DFT-r2SCAN run on hexagonal Lu2O2Se [P6_3/mmc, #194] finished: magnetic moment per atom = 0.00 μB/atom
r2SCAN linear response, mean field run on tetragonal PdNiRb2F6 [P4/mmm, #123] finished: T_N^MFA (linear response) = 719 K
HSEsol run on tetragonal Cu2CsSb [I4_1/amd, #141] finished: magnetic moment per atom = 0.00 μB/atom
DFT-r2SCAN run on orthorhombic AuLaOSe [Cmme, #67] finished: mass density = 8.61 g/cc, E_hull (compound itself excluded from the hull) = -3 meV per atom, atomization energy per atom = 5.35 eV per atom
r2SCAN+U run on trigonal TaCo2Cs3O8 [P-3m1, #164] finished: enthalpy of formation = -1.81 eV per atom
DFT-r2SCAN run on orthorhombic NiCoFe [Imm2, #44] finished: mass density = 8.70 g/cc, E_hull (compound itself excluded from the hull) = 147 meV per atom, atomization energy per atom = 4.69 eV per atom, total DOS at the Fermi energy = 0.75 per eV per atom
HSE06+D3 run on trigonal Bi2Mg2Ca [P-3m1, #164] finished: calculated smallest valence-to-conduction band separation at the same k-point = 1.37 eV, mass density = 5.98 g/cc; vs experimental value: density = 5.8 g/cm³ (Al2CaSi2 type, direct density measurement)
r2SCAN0 run on tetragonal BOF [I-4, #82] finished: calculated smallest valence-to-conduction band separation at the same k-point = 9.92 eV, mass density = 1.73 g/cc, E_hull (compound itself excluded from the hull) = 9 meV per atom
DFT-r2SCAN run on orthorhombic BeTaB2 [Cmcm, #63] finished: enthalpy of formation = -0.53 eV per atom
r2SCAN+rVV10 run on orthorhombic SnMgFr2Te4 [Fddd, #70] finished: mass density = 5.14 g/cc, E_hull (compound itself excluded from the hull) = 26 meV per atom
DFT-HSE06 run on Tl4(CO3)Cl2 [Amm2] finished: calculated smallest valence-to-conduction band separation at the same k-point = 2.91 eV
an optimally tuned hybrid with spin-orbit coupling run on orthorhombic HgIBr [Pmmn, #59] finished: calculated E_g = 2.64 eV; vs experimental value: HgIBr (alloy, Cmc21): band gap = 2.7 eV (approximate absorption edge from UV-vis diffuse reflectance)
r2SCAN+rVV10 run on monoclinic WZnPb2O6 [Cm, #8] finished: mass density = 9.56 g/cc, atomization energy per atom = 5.18 eV per atom
r2SCAN+U run on tetragonal CrSO4F [P4/n, #85] finished: mass density = 3.71 g/cc, E_hull (compound itself excluded from the hull) = 21 meV per atom
r2SCAN+rVV10 run on trigonal Mn2Be2ZnS5 [P3m1, #156] finished: enthalpy of formation = -1.06 eV per atom
r2SCAN+rVV10 run on rhombohedral PdNiCl6 [R-3, #148] finished: enthalpy of formation = -0.73 eV per atom
DFT-r2SCAN run on monoclinic La2C2Te [C2/m, #12] finished: enthalpy of formation = -1.00 eV per atom
r2SCAN+rVV10 run on trigonal Mn2Sb6Se11 [P-3m1, #164] finished: average volume per atom = 26.9 Å³ per atom
DFT-PBEsol run on tetragonal Al2Fe2Si [I4/mmm, #139] finished: mass density = 5.59 g/cc, total DOS at the Fermi energy = 0.22 per eV per atom
DFT-PBE run on Ba3Mn2O8 [R-3m] finished: mass density = 5.20 g/cc, E_hull (compound itself excluded from the hull) = -125 meV per atom, atomization energy per atom = 5.30 eV per atom; vs experimental value: density = 5.25 g/cm³
r2SCAN+U+rVV10 run on monoclinic Mn4NCl5 [C2/m, #12] finished: mass density = 3.53 g/cc
r2SCAN+U run on orthorhombic Mn2O4H [Ima2, #46] finished: mass density = 4.05 g/cc, E_hull (compound itself excluded from the hull) = 80 meV per atom
DFT-r2SCAN run on monoclinic ReCaN3 [C2/c, #15] finished: magnetic moment per atom = 0.00 μB/atom
DFT-r2SCAN run on orthorhombic-II HfO2 finished: enthalpy of formation = -3.69 eV per atom; vs experimental value: HfO2 (phase not stated): formation enthalpy = -1140 kJ/mol (298 K)
DFT-r2SCAN run on trigonal ReCrTaB6 [P3m1, #156], NM calculation finished: calculated E_g = 0.00 eV
DFT-r2SCAN run on monoclinic EuB2O3F2 [P2_1, #4] (remark: the magnetic order is undecided) finished: magnetic moment per atom = 0.88 μB/atom
DFT-r2SCAN run on cubic Cs2SbBr6 [Fm-3m, #225] finished: average volume per atom = 36.7 Å³ per atom
r2SCAN+U run on orthorhombic NiZnRbF6 [Imma, #74] finished: magnetic moment per atom = 0.00 μB/atom
r2SCAN+rVV10 run on orthorhombic AuCsP [Cmce, #64] finished: average volume per atom = 30.1 Å³ per atom
PBE+U run on orthorhombic FeBiO3 [Pbam, #55] finished: mass density = 7.66 g/cc; vs experimental value: FeBiO3 (rhombohedral R3c): density = 8.33 g/cm³ (powder, X-ray density, XRD Rietveld)
DFT-PBE run on Y2Rh6B [Fm-3m] finished: average volume per atom = 15.4 Å³ per atom
DFT-r2SCAN run on rhombohedral Pt7Ba4Si2 [R-3m, #166] finished: mass density = 11.09 g/cc, E_hull (compound itself excluded from the hull) = 7 meV per atom, atomization energy per atom = 5.33 eV per atom, total DOS at the Fermi energy = 0.44 per eV per atom